Computed values

Formula  Space group  System  Method  Result  experiment
cubic Sr2Si  -  +1.6% biaxial strain in the (001) plane  CHGNet 0.3.0 (machine-learned potential)  average volume per atom 37 A^3/atom  unstrained Sr2Si (Pnma): volume = 33.35 Å³/atom (diffraction)
Pb3CdSn2S6  C2/m  -  SevenNet-l3i5 (machine-learned potential)  min. optical phonon freq. at Γ (imag. as negative) 28.49 cm⁻¹  -
rhombohedral Mg-Rh-Al compound Mg2RhAl3  R-3m, rhombohedral  -  r2SCAN+SOC  calculated electronic band gap 0.0 eV  -
Al2In3NAs4  Cm  -  r2SCAN+rVV10  calculated electronic band gap 0.0 eV  -